DFT results

We ran r2SCAN+rVV10 on Li₂Sn₂Se₃ [R-3m] and found that its average volume per atom is 23.4 Å^3/atom.
We ran DFT-r2SCAN on Ag₂BeGeS₄ [I-4] and found that its average volume per atom is 19.8 Å^3/atom.
We ran DFT-r2SCAN on Fe7Co2 [P-3m1] and found that its average volume per atom is 11.5 Å^3/atom.
When MnNi₆As [P4/mmm] is calculated with DFT-r2SCAN, the average volume per atom is 11.2 Å^3/atom.
When Al4Bi3As [P-43m] is calculated with r2SCAN+rVV10, the average volume per atom is 29.3 Å^3/atom.
When Rb2ZrTe3 [P21/c] is calculated with r2SCAN+rVV10, the average volume per atom is 38.0 Å^3/atom.
When TaW₃ [Immm] is calculated with r2SCAN+rVV10, the average volume per atom is 16.2 Å^3/atom.
When GaGeBi [I4mm] is calculated with r2SCAN+rVV10, the average volume per atom is 24.1 Å^3/atom.
We ran DFT-r2SCAN on MgTiNi [P4/nmm] and found that its average volume per atom is 15.7 Å^3/atom.
We ran r2SCAN+rVV10 on HgPb₂Bi₂ [I4/mmm] and found that its average volume per atom is 36.5 Å^3/atom.
We ran DFT-r2SCAN on Tm₂Zn₁₇ [R-3m] and found that its average volume per atom is 15.3 Å^3/atom. Measurements on Tm2Zn17 (R-3m) find a volume of 15.91 Å³/atom (diffraction).
We ran DFT-r2SCAN on VAu₅ [C2/m] and found that its average volume per atom is 17.2 Å^3/atom.
We ran DFT-r2SCAN on Ga₄SnSb₂Te [I-42m] and found that its average volume per atom is 29.4 Å^3/atom.
When Li3ScBi2 [P-3m1] is calculated with DFT-r2SCAN, the average volume per atom is 21.1 Å^3/atom.
When La₃AlS₆ [Cmc2₁] is calculated with DFT-HSE06, the average volume per atom is 26.1 Å^3/atom.
We ran r2SCAN+rVV10 on RbLaCdTe₃ [Cmcm] and found that its average volume per atom is 37.4 Å^3/atom.